{"compound": "Sc₆ZnIn", "space_group": "P4/mmm, tetragonal", "system": "Hg_Zn defect, 1-in-4 replacement", "method": "r²SCAN", "density of states within about 0.4 eV of the Fermi level [states/eV per atom]": 1.334}
{"compound": "TaNbMo₂ (010) surface", "space_group": "Cmm2, orthorhombic", "system": "film thickness 4.6 Å", "method": "HSE12", "remark": "doubtful: it includes the strain energy of another functional's geometry", "surface energy [J/m2]": 2.91}
{"compound": "EuOBr", "space_group": "P4/nmm", "method": "GGA-PBEsol", "lattice constant a [Å]": 3.878, "lattice constant c [Å]": 8.113, "density [g/cm³]": 6.745, "mean distance to the nearest neighbour [Å]": 2.570, "shortest distance between two atoms [Å]": 2.273, "measured": "a = 3.924, c = 8.015 Å (diffraction), density = 6.67 g/cm³"}
{"compound": "HfSeH2", "space_group": "R3m", "system": "neutral H vacancy (site 1 of 2), 32-atom cell", "method": "DFT-LDA", "remark": "doubtful", "net spin moment of the cell [μB]": 0.059, "largest spin moment on one atom [μB]": 0.010}